## NaMn6(P3O10)(P2O7)2 in P21/m
r²SCAN+U results
remark: the magnetic order is undecided
largest local moment: 4.27 μ_B
μ_0M: 0.00 T
energy gain of the FM state over the most stable alternative spin configuration: -1 meV per magnetic atom

## tetragonal Mn2Sb in P4/nmm, no. 129
r2SCAN results
remark: the magnetic order is undecided
largest local moment: 4.24 μ_B
μ_0M: 0.18 T
magnitude of the spin polarization at the Fermi level: 52 %
energy gain of the FM state over the most stable alternative spin configuration: -70 meV per magnetic atom
expt.: ordered moment 2.13 μB (Cu2Sb type, for Mn, M(I) site), saturation magnetisation 0.29 T (tetragonal Fe2As type, 298 K)

## Rb3SrNb4P8O32 in Cm, no. 8
HSE06 results
remark: the magnetic order is undecided
largest local moment: 0.45 μ_B
μ_0M: 0.02 T

## CoMn2B2 in P4/mbm, no. 127
r2SCAN results
largest local moment: 2.79 μ_B
μ_0M: 1.78 T
magnitude of the spin polarization at the Fermi level: 47 %
energy gain of the FM state over the most stable alternative spin configuration: 95 meV per magnetic atom

## AlCu4Ce in Cmmm, no. 65
r2SCAN results
largest local moment: 0.85 μ_B
μ_0M: 0.00 T
magnitude of the spin polarization at the Fermi level: 0.00 %
energy gain of the FM state over the most stable alternative spin configuration: -8 meV per magnetic atom

## Al3Mn4B2 in Cmmm, no. 65
r2SCAN results
largest local moment: 2.97 μ_B
μ_0M: 0.00 T
magnitude of the spin polarization at the Fermi level: 0.00 %
energy gain of the FM state over the most stable alternative spin configuration: -39 meV per magnetic atom

## TiS in P4/nmm
r2SCAN results
remark: the magnetic order is undecided
largest local moment: 0.22 μ_B
μ_0M: 0.10 T
magnitude of the spin polarization at the Fermi level: 10 %
energy gain of the FM state over the most stable alternative spin configuration: 2 meV per magnetic atom

## WCoSr2O6 in P21/c, no. 14
r²SCAN+U results
largest local moment: 2.62 μ_B
μ_0M: 0.00 T
energy gain of the FM state over the most stable alternative spin configuration: -8 meV per magnetic atom
expt.: ordered moment 2.35 μB (powder, for Co, 4 K, neutron diffraction)

## BiGdCaBaO6 in P-1, no. 2
r2SCAN results
remark: the magnetic order is undecided
largest local moment: 6.82 μ_B
μ_0M: 0.00 T
energy gain of the FM state over the most stable alternative spin configuration: 0.0 meV per magnetic atom

## Sc4La4BO11 in C2/m, no. 12
r2SCAN results
largest local moment: 1.11 μ_B
μ_0M: 0.00 T
energy gain of the FM state over the most stable alternative spin configuration: -92.4 meV per magnetic atom

## Al35MoN36 in P3m1
HSEsol results
remark: the magnetic order is undecided
largest local moment: 0.46 μ_B
μ_0M: 0.02 T

## NiAs-type TiSb in P63/mmc
r2SCAN results
remark: the magnetic order is undecided
largest local moment: 0.32 μ_B
μ_0M: 0.00 T
magnitude of the spin polarization at the Fermi level: 0.00 %
energy gain of the FM state over the most stable alternative spin configuration: -2 meV per magnetic atom